Simulation summary

Sr2TiNbO6 (I4/m) | MACE-MPA-0 (machine-learned potential) | atomic volume 12.9 Å3/atom
Cs2SnCl2I4 (I4/mmm) | SevenNet-l3i5+D3(BJ) (machine-learned potential) | atomic volume 39.8 Å3/atom
ordered GaP0.4As0.6 (Imm2) | PBEsol | atomic volume 21.6 Å3/atom
NaInS2 (R-3m) | PET-OMat-S (machine-learned potential) | atomic volume 21.6 Å3/atom; vs expt.: volume = 20.76 Å³/atom (diffraction)
ZrTa3C4 (Pm-3m) | PBE | atomic volume 11.6 Å3/atom
Sr2CaF6 (P-3m1) | LDA | atomic volume 14.3 Å3/atom
Li2Al2SiGe3O12 (P1) | rigid-ion Morse (force field) | atomic volume 10.6 Å3/atom
ZnSnAsSb (R3m) | PBEsol | atomic volume 27.7 Å3/atom